Computed values

We ran PBEsol+D3(BJ) on an ultrathin sheet of ZnH2O2 and found that its electron affinity is 1.16 eV.
When lutetium nickel borocarbide (I4/mmm) (+1.5% biaxial strain in the (001) plane) is calculated with DFT (PBEsol), the strain normal to the (001) plane is -1.479 %.
We ran GLLB-SC on Pb2ZrHfO6 (R3m) (+1.6% uniaxial strain along [0001]) and found that its hole mass (harmonic mean over directions) is 1.007 m_e.
When Li3Cd (Fm-3m) (on the lattice of Li3Pt) is calculated with DFT (LDA), the lowest optical phonon at the zone centre (negative if imaginary) is 294.0 cm⁻¹.
We ran rev-vdW-DF2 on Au3Bi2PS6 (P-3m1) and found that its calculated band gap is 0.00 eV.
When CuAlS2 (I-42d) is measured, the volume is 18.57 Å³/atom (diffraction). When copper aluminum sulfide (Pmn21) is calculated with PET-MAD-S 1.6 (machine-learned potential), the volume is 18.5 Å³ per atom.
We ran DFT (PBEsol) on HfTi3Nb2N6 (P3m1) and found that its density of states within about 0.4 eV of the Fermi level is 0.417 states/eV per atom.
When Ta2Se5 (P2/m) is calculated with DFT (PBE), the formation energy is -0.38 eV per atom.
We ran DFT (r2SCAN) on MoSiC2 (P3m1) (at 8 GPa) and found that its density of states within about 0.2 eV of the Fermi level is 0.420 states/eV per atom.
We ran PBE+D3(BJ) on Li2Sn2O5 (Ccc2) (remark: doubtful: it includes the strain energy of another functional's geometry) and found that its formation energy is -1.64 eV per atom.
We ran HSE03 on GaAl4P4As (R3m) and found that its calculated smallest direct gap is 2.531 eV.
We ran r2SCAN+rVV10 on Cu2TiP2Cl2 (Fmm2) (remark: doubtful: the gap is so narrow that the bands may be inverted) and found that its electron effective mass is 1.57 electron masses.
We ran DFT (PBEsol) on BaPbCu4O4 (I-4m2) and found that its density is 7.084 g/cm³, its mean distance to the nearest neighbour is 1.966 Å, its lattice constant a is 5.598 Å, its lattice constant c is 9.913 Å and its mean distance from the Pb site to its 2 nearest neighbours is 2.499 Å.
We ran r2SCAN+D3(BJ) on In4Ga4SSe7 (P3m1) and found that its calculated band gap is 0.90 eV.
Measurements on unstrained Sn (I4/mmm) find a volume of 29.51 Å³/atom (diffraction). We ran LAK on bct elemental tin (I4/mmm) (-2.4% biaxial strain in the (110) plane) and found that its volume is 29.5 Å³ per atom.
We ran DFT (PBEsol) on In2GaP3 (Imm2) and found that its volume is 23.5 Å³ per atom.